Calculated properties

Crystal  Symmetry  Theory  Result  experiment
SiBrCl  Cc  r²SCAN+rVV10  hole mass parallel to the c-axis 0.25 m_e; effective hole mass m_h along the reciprocal axis a* 2.8 m_e  -
Y5Fe2Se2  Cmcm  r²SCAN  shortest Fe–Fe bond length 2.32 Å; distance between the nearest yttrium and iron atoms 2.90 Å; distance between the nearest yttrium and selenium atoms 2.99 Å  -
CaZnSi₂O₆  C2/c  r²SCAN  V/N 12 Å³ per atom  volume = 11.10 Å³/atom (298 K, diffraction)
CaMnO₂Br  C2/m  HSE  calculated smallest direct band-gap energy E_g,dir 2.97 eV  -